Calculated properties

## ReLaK2N4(100) surface in I-4, 9.1 Å film
r2SCAN meta-GGA results
calculated smallest valence-to-conduction band gap at the same k-point: 1.907 eV

## ordered Hf0.8Zr0.2Se2 in C2/m, atomically thin sheet, 2 layers
GW (G0W0@r2SCAN) results
calculated smallest valence-to-conduction band gap at the same k-point: 2.042 eV

## AgGaOS in P21/c, (110) surface, 9.2 Å film
revTPSS results
calculated smallest valence-to-conduction band gap at the same k-point: 1.862 eV

## ordered Mg0.5Zn0.5S in Pmn2_1
HSE03 results
calculated smallest valence-to-conduction band gap at the same k-point: 3.638 eV

## PdSnS in Pca21
HSE06 hybrid DFT results
calculated smallest valence-to-conduction band gap at the same k-point: 0.523 eV

## antifluorite Mg2Ge in Fm-3m
HISS results
calculated smallest valence-to-conduction band gap at the same k-point: 2.125 eV
measured: smallest direct gap = 1.64 eV (antifluorite, E0 transition at k = 0, tentative assignment, electroreflectance)

## Rb2PBr5, slab model of the (100) surface, about 12 Å thick (on the ordered crystal's own axes), with Cl for the outermost Br
HSE06 hybrid DFT results
calculated smallest valence-to-conduction band gap at the same k-point: 3.079 eV

## Ga3InTe2Se2 in Cm, atomically thin sheet, 2 layers
MS0 results
calculated smallest valence-to-conduction band gap at the same k-point: 0.761 eV

## BaAgSbSe3 in P21/m
HSE06 hybrid DFT results
calculated smallest valence-to-conduction band gap at the same k-point: 1.504 eV

## HgScRbBr6(11-20) surface in P312, 3.5 Å film
HSEsol results
calculated smallest valence-to-conduction band gap at the same k-point: 4.288 eV

## ScIn2N3 in Immm
r2SCAN meta-GGA results
calculated smallest valence-to-conduction band gap at the same k-point: 1.770 eV

## ordered Cs0.4Li0.6At(010) surface in C2/m, 4.8 Å film
TASK results
calculated smallest valence-to-conduction band gap at the same k-point: 5.896 eV

## Ba2HgAsBi in Cmc21, (110) surface, 9.2 Å film
HSE06 hybrid DFT results
calculated smallest valence-to-conduction band gap at the same k-point: 1.068 eV

## Zn2CaRb2Se4(010) surface in C2/m, 6.2 Å film
r2SCAN+rVV10 results
calculated smallest valence-to-conduction band gap at the same k-point: 0.881 eV

## SnGeO3 in R-3
vdW-DF results
calculated smallest valence-to-conduction band gap at the same k-point: 3.085 eV

## AlCuTe2 in Pm, atomically thin sheet, 1 layer
rVV10 results
calculated smallest valence-to-conduction band gap at the same k-point: 1.087 eV
measured: bulk AlCuTe2 (I-42d): band gap = 2.06 eV (approximate)

## Pb4Mg3Se7 in C2/m
HSE06 hybrid DFT results
calculated smallest valence-to-conduction band gap at the same k-point: 1.682 eV

## Ca2AlTaO6 in P21/c
HSE06 hybrid DFT results
calculated smallest valence-to-conduction band gap at the same k-point: 5.996 eV

## HgAg2GeSe3Te(010) surface in Cm, 8.4 Å film
HSE06 hybrid DFT results
calculated smallest valence-to-conduction band gap at the same k-point: 1.984 eV

## BaNa4As2(10-11) surface in R-3m, 12.8 Å film
DFT (PBEsol) results
remark: doubtful: the gap is so narrow that the bands may be crossed or inverted
calculated smallest valence-to-conduction band gap at the same k-point: 0.074 eV

## perovskite InBiO3(100) surface in Pna2_1, 8.9 Å film
HSEsol results
calculated smallest valence-to-conduction band gap at the same k-point: 3.470 eV

## Sb2SeTe2 in P2_1/m, atomically thin sheet, 2 layers
DFT-LDA results
calculated smallest valence-to-conduction band gap at the same k-point: 0.471 eV
measured: bulk Sb2SeTe2 (R-3m): band gap = 0.34 eV (296 K, optical transmission)

## HfS2 in R-3m
GW (G0W0@HSE06) results
calculated smallest valence-to-conduction band gap at the same k-point: 3.367 eV

## Hg3SeTe2(100) surface in I-4m2, 9.1 Å film
HSE03 results
calculated smallest valence-to-conduction band gap at the same k-point: 0.981 eV

## SnHfS4 in C2/c, atomically thin sheet, 2 layers
HSE06+D3 results
calculated smallest valence-to-conduction band gap at the same k-point: 2.116 eV
reciprocal of the direction-averaged inverse hole effective mass: 0.655 m₀

## CdK2Cl4 in C2/m
HISS results
calculated smallest valence-to-conduction band gap at the same k-point: 6.059 eV

## Al2CO(110) surface in I-42d, 4.7 Å film
HSEsol results
calculated smallest valence-to-conduction band gap at the same k-point: 1.664 eV

## LiSnBr3 in R3c, (11-20) surface, 7.2 Å film
r2SCAN meta-GGA results
calculated smallest valence-to-conduction band gap at the same k-point: 3.391 eV

## Bi4Sb2SeTe8 in Cm
BEEF-vdW results
calculated smallest valence-to-conduction band gap at the same k-point: 0.468 eV

## BiSr4Te2Br(100) surface in I4/mmm, 9.9 Å film
r2SCAN meta-GGA results
calculated smallest valence-to-conduction band gap at the same k-point: 1.399 eV

## ordered Mg0.5Cd0.5Se(010) surface in Cm, 8.5 Å film
r2SCAN meta-GGA results
calculated smallest valence-to-conduction band gap at the same k-point: 2.537 eV

## GaAlNSb in Cc, (010) surface, 3.7 Å film
HSE06 hybrid DFT results
calculated smallest valence-to-conduction band gap at the same k-point: 2.291 eV